Calculated properties

formula  space group  functional  volume per atom [Å³/atom]  experiment
scandium telluride (Sc2Te3)  #148  DFT (PBEsol)  28.8  Sc2Te3 (Fddd): volume 29.41 Å³/atom (298 K, diffraction)
Ga5Sb3Se3  #25  HSE06 hybrid DFT  28.3  -
molybdenum aluminum carbide (Mo3Al2C)  #213  PET-OMAD-S (machine-learned potential)  13.2  -
titanium zirconium oxide (TiZrO)  #156  r2SCAN meta-GGA  14.1  -
Zr-Ga-Bi compound Zr6GaBi2  #189  r2SCAN meta-GGA  22.8  -
YAsTe  #62  PET-MAD-S 1.6 (machine-learned potential)  25.5  -
Ru-Co compound Ru3Co2  #164  DFT (PBEsol)  12.2  -
potassium silver gold bromide (K4AgAuBr10)  #99  DFT (PBEsol)  32.1  -
Ge2C3  Cm  r2SCAN meta-GGA  10.7  -
zirconium molybdenum tungsten silicide (Zr2MoWSi2)  #12  PET-MAD-S 1.6 (machine-learned potential)  17.1  -
magnesium cadmium zinc telluride (MgCd3Zn2Te6)  #8  MACE-MPA-0 (machine-learned potential)  34.1  -
La-Co-Al-Sn compound La3CoAl3Sn2  #189  MACE-MPA-0 (machine-learned potential)  24.3  -
CaZnAsH  #36  DFT (PBEsol)  17.4  -
Sr2FeO3  Immm  r2SCAN meta-GGA  15.0  -
Zr-Al compound Zr5Al3  #140  r2SCAN meta-GGA  20.6  -
Ag2CdSiTe4  Fmm2  PET-OMat-S (machine-learned potential)  32.4  -